According to DFT (r2SCAN), Ge1 Mg1 Pt4 Zn2 (P4/mmm) has a volume of 14.7 Å³/atom.
According to DFT (r2SCAN), As2 Hf3 Ni4 Sb2 (I-42m) has a volume of 18.5 Å³/atom.
As measured, Ag3 Cs1 Gd2 Te5 (Cmcm) has a volume of 31.20 Å³/atom (293 K, diffraction). According to r2SCAN+rVV10, Ag3 Cs1 Gd2 Te5 (Cmcm) has a volume of 31.2 Å³/atom.
At the r2SCAN+rVV10 level, In3 Te6 Tm2 Y1 (C2/m) shows a volume of 32.7 Å³/atom.
At the DFT (r2SCAN) level, Co1 Ga2 Ir2 Mg1 Ti2 (P-4m2) shows a volume of 14.3 Å³/atom.
According to DFT (r2SCAN), TiWTc (Cmcm) has a volume of 15.2 Å³/atom.
According to DFT (r2SCAN), Ac2 Ca1 O6 Pb1 (P21/c) has a volume of 15.7 Å³/atom.
According to r2SCAN+U, Ac4 Cu1 O7 (C2/m) has a volume of 16.8 Å³/atom.
At the DFT (r2SCAN) level, Fe3 Hf4 Rh1 (Pmmm) shows a volume of 16.0 Å³/atom.
Experimentally, K2Ni(H2P2O7)2·2H2O (P-1) has a volume of 11.48 Å³/atom (293 K, diffraction). According to r2SCAN+U, K2Ni(H2P2O7)2·2H2O (P-1) has a volume of 11.4 Å³/atom.
At the DFT (r2SCAN) level, B6 Sc1 Zr2 (P6/mmm) shows a volume of 10.2 Å³/atom.
At the DFT (r2SCAN) level, Ni7AlSi2 (I4/mmm) shows a volume of 11.7 Å³/atom.